DFT results

At the r2SCAN+U level, Cr2OF3 (C2) shows a formation energy per atom of -2.6 eV atom⁻¹. At the r²SCAN level, ScGa3 (P63/mmc) shows a mean atomic volume of 17 Å³ per atom. In experiments on ScGa3 (Pm-3m), the volume is 17.17 Å³/atom (diffraction). At the r2SCAN+U level, Zn2Mn3O8 (C2/m) shows a formation energy per atom of -1.8 eV atom⁻¹. At the r²SCAN level, Ta₂LuTlO₈ (P2) shows an ion-clamped dielectric constant (r²SCAN) of 4.87. According to r²SCAN, CuSr₂O₂Cl₂ (I4/mmm) has a theoretical density of 4.58 g/cc, an energy above the convex hull of competing phases of -22 meV/atom and a crystal binding energy relative to isolated atoms of 4.63 eV atom⁻¹. At the r2SCANh level, Mg₂P₃Br (C2/c) shows a mean atomic volume of 23 Å³ per atom. At the r2SCAN+rVV10 level, NpSe2 (Immm) shows a theoretical density of 8.68 g/cc, a crystal binding energy relative to isolated atoms of 5.07 eV atom⁻¹ and a DOS at the Fermi level of 0.67 per eV per atom. At the r²SCAN level, NpO₂ (Fm3̄m) shows a Debye average elastic wave velocity (v_m) of 2.72 km s⁻¹, a maximum sound velocity over all directions of 5.95 km s⁻¹, a min. single-crystal sound speed (all directions) of 1.95 km s⁻¹, a polycrystalline acoustic impedance of 58.4 MRayl and a Cahill minimum thermal conductivity κ_min at 300 K of 0.90 W m-1 K-1.